| Compound | Symmetry | Case | Functional | Result | expt. |
|---|---|---|---|---|---|
| 1T-SnSe2 | P-3m1 | - | PBE+D3(BJ) | volume 25.6 Å³/atom | volume = 25.73 Å³/atom (diffraction) |
| tetragonal PbSnTe2(110) slab | P4/mmm | film 9.7 angstroms in thickness | DFT (PBE) | ionization potential 4.18 eV | - |
| double perovskite barium yttrium niobate(110) slab | - | film 6.0 angstroms in thickness | LAK | ionization potential 5.25 eV | - |
| orthorhombic ordered Ga0.2Al0.8P | Imm2 | neutral aluminum-site vacancy (VAl) (site 1 of 2), 30-atom supercell, elemental reference states | DFT (PBEsol) | formation energy 5.10 eV | - |